Calculated properties

As measured, unstrained RuB2 (Pmmn) has a volume of 8.97 Å³/atom (diffraction).
Q: What does PBE give for orthorhombic RuB2 (under uniaxial strain of -2.4% in the [100] direction)?
A: The volume is 8.9 Å³/atom.